crystal  symmetry  case  functional  remark  result  measured
Al1 La2 O6 Sc1  #123  under an applied pressure of 6 GPa  MACE-MPA-0 (machine-learned potential)  -  volume 11.9 Å³ per atom  -
rock-salt lanthanum monotelluride  -  biaxial ε$_∥$ = +1.5%, (110) plane  r2SCAN meta-GGA  -  volume 34.7 Å³ per atom  unstrained LaTe (Fm-3m): volume 33.22 Å³/atom (diffraction)
Hf1 Mg4 O8 Ti1  #17  -  r2SCAN meta-GGA  -  volume 11.1 Å³ per atom  -
ordered Mg$_{0.2}$Zn$_{0.8}$S  #160  biaxial ε$_∥$ = +1.5%, (0001) plane  PET-OMat-S (machine-learned potential)  -  energy relative to the unstrained cell 3.840 meV/atom; mean in-plane stress, positive in tension 1.922 GPa  -
wurtzite GaN  P63mc  -1.5% biaxial strain in the (11-20) plane  SCAN  -  energy relative to the unstrained cell 5.544 meV/atom; mean in-plane stress, positive in tension -6.284 GPa  -
Ba1 O6 Pb1 Sn2  #123  -  DFT (PBE)  -  lattice constant a 4.159 Å; lattice constant c 8.308 Å; density 7.833 g/cm³; mean distance to the nearest neighbour 2.244 Å; shortest distance from Sn to its first shell of neighbours 2.054 Å; longest distance from Sn to its first shell of neighbours 2.100 Å  -
Nb1 O6 Sr2 Ti1  #123  biaxial ε$_∥$ = -2%, (001) plane  PET-OMat-S (machine-learned potential)  -  energy relative to the unstrained cell 12.41 meV/atom; mean in-plane stress, positive in tension -8.028 GPa  -
ScNbO$_4$ (scandium orthoniobate)  #115  under an applied pressure of 2 GPa  GLLB-SC  -  hole mass (harmonic mean over directions) 1.631 m_e  -
CdCu2ZnO4  Pmm2  -  DFT (PBEsol)  -  volume 10.3 Å³ per atom  -
Fe4 Mn3 O12 Tm1  #71  -  PBE+U  -  formation energy -2.07 eV per atom  -
Ge1 Sb2 Se4  -  ultrathin sheet  HSE06 hybrid DFT  -  calculated smallest direct gap 0.616 eV  -
Ag1 Lu1 O2  #141  -  DFT (PBE)  -  volume 14.2 Å³ per atom  -
B2 F3 Gd3 O6  #15  -  PBE+U  -  net magnetic moment 1.50 μB per atom  -
K2MnV4O13  I4mm  -  PBE+U  -  largest spin moment on one atom 2.770 μB  -
Al2 Bi1 O6 Sc1  #146  -  SevenNet-l3i5 (machine-learned potential)  -  volume 10.7 Å³ per atom  -
B7 Fe1 Ho3  #63  -  DFT (PBE)  -  lattice constant a 3.400 Å; lattice constant b 15.62 Å; lattice constant c 9.261 Å  -
InBN2  R3m  at 2.5 GPa  AM05  -  volume 10.4 Å³ per atom  -
Ni1 Ti6 Zn1  #200  -  PET-OMat-S (machine-learned potential)  -  bulk modulus 112 GPa  -
WS$_2$ (tungsten(IV) sulfide)  #194  -  GFN1-xTB (tight binding)  doubtful  mean electron effective mass 0.87 electron masses  -
NbSe$_2$ (niobium(IV) selenide)  -  ultrathin sheet, uniaxial strain of +1% parallel to the shortest primitive vector  WC  -  density of states within about 0.2 eV of the Fermi level 0.915 states/eV per atom; energy relative to the unstrained cell 0.805 meV/atom; uniaxial stress, positive in tension 0.775 N/m  -
ordered MoSe$_{0.25}$S$_{1.75}$  #8  -  r2SCAN meta-GGA  doubtful: it includes the strain energy of another functional's geometry  formation energy -0.94 eV per atom  -
Li2TaSe2  P-4m2  -  WC  doubtful: the cell is unstable against strain in DFT  elastic constant C11 -4.17 GPa; elastic constant C12 95.79 GPa; elastic constant C13 34.68 GPa; elastic constant C33 50.32 GPa; elastic constant C44 -21.67 GPa  -
ordered Sn$_{0.5}$Si$_{0.5}$O$_2$  #12  -  r2SCAN meta-GGA  -  formation energy -2.17 eV per atom  -
cubic HfO2  Fm-3m  at 4 GPa  DFT (PBE)  -  lattice constant a 5.047 Å; density 10.88 g/cm³; mean distance to the nearest neighbour 2.185 Å; shortest distance from Hf to its first shell of neighbours 2.185 Å; longest distance from Hf to its first shell of neighbours 2.185 Å; change in volume -1.524 %  HfO2 (cubic, Fm-3m) at ambient pressure: a = 5.11 Å, density 10.43 g/cm³
Nd2CuO4  I4/mmm  +1.5% uniaxial strain along [001]  DFT-LDA  -  density of states within about 0.2 eV of the Fermi level 2.691 states/eV per atom; spin polarisation near the Fermi level 97.29 %; largest spin moment on one atom 2.713 μB; energy relative to the unstrained cell 1.731 meV/atom; uniaxial stress, positive in tension 3.285 GPa  unstrained Nd2CuO4 (I4/mmm): ordered moment 1.3 μB (for Nd, 0.4 K, neutron diffraction)
GeSe$_2$ (germanium(IV) selenide)  -  ultrathin sheet  PBE+D3  -  lowest optical phonon at the zone centre (negative if imaginary) 96.03 cm⁻¹  -
C1 O2 Sn2  #119  under an applied pressure of 3 GPa  DFT (PBE)  -  volume 14.5 Å³ per atom  -
MoSe$_2$ (molybdenum(IV) selenide)  -  ultrathin sheet  PET-OMAD-S (machine-learned potential)  without LO-TO splitting  highest zone-center phonon frequency 357 cm⁻¹  -
Bi1 La1 O6 Sc2  #155  -  MACE-MPA-0 (machine-learned potential)  without LO-TO splitting  highest zone-center phonon frequency 647 cm⁻¹  -
baddeleyite-type TiO2  P21/c  -  DFT (PBE)  -  volume 10.0 Å³ per atom  volume 8.68 Å³/atom (diffraction)
ThTi2O6  C2/m  +2% uniaxial strain along [001]  r2SCAN meta-GGA  -  lowest optical phonon at the zone centre (negative if imaginary) 113.2 cm⁻¹  -
CaFe2O4-type CaCo$_2$O$_4$  -  -  DFT (PBEsol)  -  calculated smallest direct gap 0.396 eV  -